DFT results

With PET-OMat-S (machine-learned potential), we obtain for CoAg2Cu5 (P3m1, No. 156) a lowest optical phonon frequency at Γ (imaginary shown as negative) of 35.92 cm⁻¹.

Calculations on In5GaP6 (P31m, No. 157) with DFT-PBE yield a C13 of 31.04 GPa, a C33 of 126.5 GPa and a C44 of 27.82 GPa.

With DFT-PBE, we obtain for BaSrPI (R3m) (remark: without LO-TO splitting) a highest phonon wavenumber at q = 0 (without LO–TO splitting) of 215 cm⁻¹.

Calculations on cubic perovskite lead metastannate (pressure: 4 GPa) with DFT-PBEsol yield a calculated band gap of 1.59 eV. In the lab, PbSnO3 (Fd-3m) at ambient pressure shows a band gap of 2.8 eV (powder, UV-vis diffuse reflectance).

Calculations on Y6AlC2Pb (P4/mmm, No. 123) (biaxial ε∥ = -2%, (001) plane) with DFT (LDA) yield a mean atomic volume of 21.4 Å^3/atom.

Calculations on Zn5S3SeTe (Imm2, No. 44) (biaxial ε∥ = -1%, (001) plane) with DFT-r2SCAN yield a mean atomic volume of 21.6 Å^3/atom.

Calculations on CoAuC4 (R-3m, No. 166) (at the lattice parameters of CoNiC4) with DFT-r2SCAN yield a mean density of states in a window of roughly ±0.2 eV centred on EF of 0.204 states/eV per atom.

Calculations on rhombohedral cadmium metastannate (biaxial ε∥ = +4.5%, (11-20) plane) with DFT-PBEsol (remark: doubtful) yield a hole eff. mass (directional harmonic avg.) of 2.487 mₑ and an E_strain of 29.84 meV per atom.